hafnium silicate (HfSiO4) [I41/amd, no. 141], (110) facet, 7.0 Å film by DFT (PBEsol) → calculated band gap 4.3 eV; vs experiment: bulk HfSiO4 (amorphous): band gap 6.0 eV
Ga6SbBi5 [Pmm2], neutral Ga vacancy (site 4 of 4), 24-atom cell, from the pure elements by DFT (PBEsol) → defect formation energy 1.0 eV
beta-gallium(II) sulfide, ultrathin sheet, 1 layer by PBE0@PBE → calculated band gap 4.0 eV; vs experiment: GaS (hexagonal layered, P63/mmc): optical gap 3.02 eV (few layers, film, 2 layers, UV-visible absorption spectroscopy)
Co2CaAs2, (101) slab, about 11 Å thick (on the ordered crystal's own axes), with P for the outermost As by DFT (PBEsol) → mean distance to the nearest neighbour 2.350 Å, height between the outermost atoms 9.877 Å, distance from a replaced site to the nearest atom of the rest of the film 2.111 Å
HZO (HfZrO4) [I41/a, no. 88], (110) facet, 3.5 Å film by HSE06@PBE → calculated band gap 5.5 eV
InAlYN3(11-20) [P3m1, no. 156], 9.7 Å film by rVV10 (remark: doubtful: it includes the strain energy of another functional's geometry) → surface energy 1.6 J/m2
Ti2ZrN3(10-10) [P-3m1, no. 164], 10.6 Å film by DFT (PBE) → work function 4.0 eV
AlGa2Sb3(11-20) [P3m1, no. 156], 4.4 Å film by HSE06@PBE → ionization energy 5.2 eV